crystal  symmetry  system  theory  remark  result  lab value
ZrN on 1.8 nm HfO2 and 0.7 nm SiO2, cap plane with 3 Zr, oxygen plane with 3 vacant, contact plane with 4 vacant  -  -  PBE  -  work of separation (WoS) 8.03 J/m²  -
In₃Ac  Pm3̄m  -  r²SCAN+rVV10  -  density 8.19 g/cm3; E_hull (compound itself excluded from the hull) 74 meV/atom; E_coh 3.44 eV atom⁻¹; DOS(EF) 0.56 per eV per atom  -
GeTe  R-3m  -  r²SCAN+D4  -  V/N 28.9 Å3/atom  GeTe (Fm-3m): volume 27.27 Å³/atom (diffraction)
α-lead tin fluoride  P4/nmm  -  r²SCAN+rVV10  -  V/N 15.6 Å3/atom  -
SnSe:Na ([Na] = 10^19.9 cm⁻³, growth temperature 700 °C, anion share 1)  -  -  Ours   (r²SCAN)  -  log₁₀ of the hole density in cm⁻³ 20.43; acceptor level above the valence band maximum 0.00104 eV; supersaturation Δμ -0.245 eV  -
Ge₃SiO₈  P2₁/c  -  r2SCAN  -  computed band gap 3.12 eV  -
Li₃Cs₂F₅  P321  -  r2SCAN  -  formation energy -3.00 eV atom⁻¹  -
Th₃CO₃Se  R3m  -  r²SCAN+rVV10  -  density 9.39 g/cm3; E_hull (compound itself excluded from the hull) 80 meV/atom; E_coh 7.65 eV atom⁻¹  -
BiKTe₂  R3̄m  -  r2SCAN  -  computed minimum vertical gap between the valence and conduction bands 1.63 eV  -
Pd₃PaB  Pm3̄m  spin polarisation off  r2SCAN  -  V/N 16.2 Å3/atom  -
Mo₆LuSe₈ Chevrel phase  -  -  r2SCAN  -  formation energy -0.80 eV atom⁻¹  -
Cu₂Pd  P3̄m1  -  PBE  -  density 9.75 g/cm3; E_coh 3.64 eV atom⁻¹; DOS(EF) 0.44 per eV per atom  -
CsTh3Sb4  R-3m  -  r2SCAN  -  net magnetic moment μ 0.00 μ_B/atom  -
tetragonal Na3SbS4  P-421c  -  r2SCAN  -  V/N 23.3 Å3/atom  volume 23.39 Å³/atom (diffraction)
LuScCo2Ni2  Imm2  -  r2SCAN  -  density 9.00 g/cm3; E_hull (compound itself excluded from the hull) 44 meV/atom; E_coh 4.85 eV atom⁻¹; DOS(EF) 0.73 per eV per atom  -
As₄TeSe₅  P2₁  H interstitial defect  r²SCAN+rVV10, against HSE06's band edges  -  donor transition level below the conduction band minimum 0.94 eV; Hi acceptor level above the VBM 0.92 eV; depth of the deepest CTL from the closest band edge 0.92 eV  -
GdCoC  P42/mmc  -  r2SCAN  -  V/N 15.7 Å3/atom  -
fourfold vacancy beside Y in HfO2 at Δμ(O) = −4.5 eV  -  -  Ours   (r²SCAN, Freysoldt)  -  trap depth of the first electron 2.03 eV; optical ionization energy of the first trapped electron 3.08 eV; U parameter of the defect centre 0.662 eV  -
Sb in Ag at 400 °C and −1.4 GPa  -  -  Ours   (LDA)  positive pressure is hydrostatic tension  Ω_rel of the solute 7.70 Å3; attempt frequency 2.33 THz; activation energy Q for solute diffusion 1.70 eV; log₁₀ solute diffusivity (cm²/s) -14.72  -
InP: InP with 3 P removed, in charge state +1, structure b85b01  -  -  Ours   (PBEsol)  -  energy relative to the starting structure -0.28 eV  -
BiTeCl (bismuth tellurochloride)  P6₃mc  (101̄0) slab  r²SCAN+rVV10  -  surface energy 0.48 J/m²  -
epsilon-ZrH2  I4/mmm  (101) surface  r²SCAN+rVV10  -  WF 3.79 eV  -
tetragonal zircon BiVO4  I41/amd  -  r2SCAN  -  density 6.26 g/cm3; E_hull (compound itself excluded from the hull) -61 meV/atom; E_coh 5.17 eV atom⁻¹  density 6.25 g/cm³ (dreyerite, X-ray)
AlZrPt₂  Fm3̄m  -  r2SCAN  -  formation energy -1.05 eV atom⁻¹  -
Al2TeO6  P42/mnm  -  HSE06  -  computed band gap 4.29 eV  -
Co₂BiRbO₆  R3̄  -  r2SCAN  -  weighted surface energy γ̄ (Wulff shape) 0.64 J/m²; percentage of total facet area from the dominant form in the equilibrium morphology 42 %; flatness of the equilibrium crystal shape 2.25; equilibrium crystal shape (ECS) elongation 1; degree of sphericity of the equilibrium crystal habit 0.82; E_f of a 5 nm nanoparticle -1.225 eV atom⁻¹  -
Ni₂LaSi₂  P4/nmm  -  r²SCAN+rVV10  -  density 6.51 g/cm3; E_hull (compound itself excluded from the hull) -14 meV/atom; E_coh 5.52 eV atom⁻¹; DOS(EF) 0.64 per eV per atom  -
MgPbI₄  P3̄m1  -  r²SCAN+rVV10  -  formation energy -0.96 eV atom⁻¹  -
InSn2TaO8  C2/c  -  r2SCAN  -  density 7.63 g/cm3; E_hull (compound itself excluded from the hull) 37 meV/atom; E_coh 5.51 eV atom⁻¹  -
Ag film deposited at 0.2 ML/s on the Pd(100) substrate held at 260 K  -  -  VASP (PBE)  -  migration barrier over a descending step 0.469 eV; log₁₀(N_isl/cm⁻²) 12.97; uncovered fraction of the seed surface after depositing 1 ML 22.1 %; atoms entering the seed layer via the exchange mechanism 0.0 %  -
Mo₅V₂S₁₃  R3  -  LDA  -  formation energy -1.03 eV atom⁻¹  -
Cu2O, doped with 10^15 cm⁻³ Sr, grown at 1100 °C with anion share 0  -  -  Ours   (r²SCAN)  -  log₁₀(compensating charge density/cm⁻³) 17.31  -